{"compound": "ScCo2Al5", "space_group": "I4/mmm", "method": "r²SCAN", "remark": "doubtful: it includes the strain energy of another functional's geometry", "formation energy [eV/atom]": -0.47}
{"compound": "SnPb3S4", "space_group": "Pmn21", "method": "MACE-MPA-0 (machine-learned potential)", "formation energy [eV/atom]": -0.51}
{"compound": "Hf2GeSi2", "space_group": "P4/mbm", "method": "r²SCAN", "formation energy [eV/atom]": -0.35}
{"compound": "LuBaO6I", "space_group": "P312", "method": "r²SCAN", "formation energy [eV/atom]": -2.17}
{"compound": "V5Ge", "space_group": "P-62m", "method": "PBEsol", "formation energy [eV/atom]": -0.01}
{"compound": "Mn2Co4AlSn", "space_group": "R-3m", "method": "PBEsol", "formation energy [eV/atom]": -0.22}
{"compound": "ordered K0.5Na0.5Zn0.5Cd0.5Sb0.5P0.5", "space_group": "P3m1", "method": "r²SCAN", "formation energy [eV/atom]": -0.45}
{"compound": "Zn3HgCd3S7", "space_group": "R3m", "method": "HSE06", "formation energy [eV/atom]": -0.72}
{"compound": "BeCd2Te2Se", "space_group": "Cm", "method": "PET-MAD-S 1.6 (machine-learned potential)", "formation energy [eV/atom]": -0.52}
{"compound": "MoTiZrO6", "space_group": "Cm", "method": "rMS-RPBEl", "remark": "doubtful: it includes the strain energy of another functional's geometry", "formation energy [eV/atom]": -2.48}
{"compound": "L21 AlCo2Mn", "method": "optB88-vdW", "formation energy [eV/atom]": -0.37, "measured": "AlCo2Mn (alloy, Pm-3m): formation enthalpy = -110.4 kJ/mol (298 K, high-temperature direct synthesis calorimetry)"}
{"compound": "Sn2TiO6", "space_group": "P-31m", "system": "P-31m order with 33% unlike pairs", "method": "MS0", "remark": "doubtful: it includes the strain energy of another functional's geometry", "formation energy [eV/atom]": -2.25}
{"compound": "CuYSTe", "space_group": "R-3m", "method": "r2SCAN+rVV10", "formation energy [eV/atom]": -1.34}
{"compound": "TaAs2", "space_group": "C2/m", "method": "PET-OMAD-S (machine-learned potential)", "formation energy [eV/atom]": -0.52}
{"compound": "L21 AlCo2Zr", "method": "OFR2", "formation energy [eV/atom]": -0.55}
{"compound": "In6P4AsSb", "space_group": "P3m1", "method": "mBEEF", "formation energy [eV/atom]": -0.25}
{"compound": "In8N3As4Bi", "space_group": "P3m1", "method": "PBEsol", "formation energy [eV/atom]": 0.15}
{"compound": "PbHgTe2", "space_group": "P4/mmm", "method": "vdW-DF-C09", "remark": "doubtful: it includes the strain energy of another functional's geometry", "formation energy [eV/atom]": -0.05}
{"compound": "Lu3O8", "space_group": "P-62m", "method": "r²SCAN", "formation energy [eV/atom]": -1.69}
{"compound": "GaCu2Mn", "space_group": "Fm-3m", "system": "started as Fm-3m", "method": "r2SCAN-L", "formation energy [eV/atom]": -0.09}
{"compound": "In4GeSb2Se", "space_group": "I-42m", "method": "LDA", "formation energy [eV/atom]": -0.13}
{"compound": "C12H12Cl4N2Pd", "space_group": "P-1", "method": "r2SCAN+rVV10", "remark": "doubtful: it includes the strain energy of another functional's geometry", "formation energy [eV/atom]": -0.23}
{"compound": "Cu2Ni9Fe", "space_group": "P4/mmm", "method": "PBEsol", "formation energy [eV/atom]": -0.01}
{"compound": "Hg4Mg2Se4TeS", "space_group": "Cm", "method": "PBEsol", "formation energy [eV/atom]": -0.50}